{"compound": "vanadium(IV) sulfide", "system": "2D sheet, uniaxially strained by -1.5% along a shortest lattice vector", "method": "DFT (PBEsol)", "total magnetic moment per atom [Bohr magnetons per atom]": 0.26}
{"compound": "Mn2PI", "space_group": "R-3m, rhombohedral", "method": "DFT (PBEsol)", "total magnetic moment per atom [Bohr magnetons per atom]": 0.00}
{"compound": "Co", "space_group": "Fm-3m", "method": "PBEsol+SOC", "total magnetic moment per atom [Bohr magnetons per atom]": 1.66, "observed": "saturation moment per atom 1.7 μB (close-packed cubic)"}
{"compound": "barium manganese niobate", "space_group": "P-3m1, trigonal", "method": "r2SCAN meta-GGA", "total magnetic moment per atom [Bohr magnetons per atom]": 0.33, "observed": "saturation moment per atom 0.3267 μB (polycrystal, in a saturating field, 1.5 K, dc magnetization up to 35 T)"}
{"compound": "Mn2YBaO5", "space_group": "P4/mmm, tetragonal", "system": "+2.4% [001] uniaxial strain", "method": "LDA (VWN)", "remark": "not the ground state", "total magnetic moment per atom [Bohr magnetons per atom]": 0.86, "observed": "unstrained Mn2YBaO5 (P4/nmm): saturation moment per atom 0.1056 μB (powder, magnetization)"}
{"compound": "Ru2LaLiO6", "space_group": "P4/mmm, tetragonal", "system": "external pressure of 20 GPa", "method": "SCAN", "remark": "doubtful", "total magnetic moment per atom [Bohr magnetons per atom]": 0.40}
{"compound": "Mn4MgO5", "space_group": "P3m1, trigonal", "method": "r2SCAN meta-GGA", "total magnetic moment per atom [Bohr magnetons per atom]": 0.00}
{"compound": "V3NbO8", "space_group": "Cmmm, orthorhombic", "system": "under +3.38% shear between [001] and [010]", "method": "DFT (PBEsol)", "total magnetic moment per atom [Bohr magnetons per atom]": 0.33}